First-principles data

[GW (G0W0@PBE)] KSrCO3F (P-6m2), +1.5% uniaxial strain along [0001]: calculated Eg^dir = 6.756 eV [observed: unstrained KSrCO3F (P-6m2): optical gap = 6.36 eV (single crystal, UV transmission cut-off wavelength)]
[DFT (PBE)] In3AlP3As (Pm): calculated Eg^dir = 0.783 eV